1. NiBiTe [Pmn21]: SevenNet-0 (machine-learned potential) mean atomic volume 24 Å³ per atom
2. ZrCu2Ga [Fm-3m]: PET-OMat-S (machine-learned potential) mean atomic volume 15 Å³ per atom
3. Zr4SiC2P [P-6m2]: DFT-LDA mean atomic volume 15 Å³ per atom
4. Zr2Ag3 [P4/nmm], (100) in-plane biaxial strain of -1%: r2SCAN meta-GGA mean atomic volume 19 Å³ per atom
5. In2Ga2PSbAs2 [Pm]: AM05 mean atomic volume 26 Å³ per atom
6. ZrAl3 (zirconium trialuminide) [R-3m]: DFT (PBEsol) mean atomic volume 17 Å³ per atom; vs experiment: ZrAl3 (I4/mmm): volume 17.34 Å³/atom (diffraction)
7. La2MgZnN [P4/mmm]: AM05 mean atomic volume 22 Å³ per atom
8. LiPdP [F-43m]: rMS-RPBEl mean atomic volume 15 Å³ per atom
9. Zr2VFe3 [R-3m]: MS-PBEl (remark: doubtful) mean atomic volume 15 Å³ per atom
10. IrRhZnGa [F-43m], (110) in-plane biaxial strain of -3%: HSE06 hybrid DFT mean atomic volume 13 Å³ per atom
11. SrAu2Al2 [I4/mmm]: TPSS mean atomic volume 22 Å³ per atom
12. KInSe [Cmcm]: optB86b-vdW mean atomic volume 29 Å³ per atom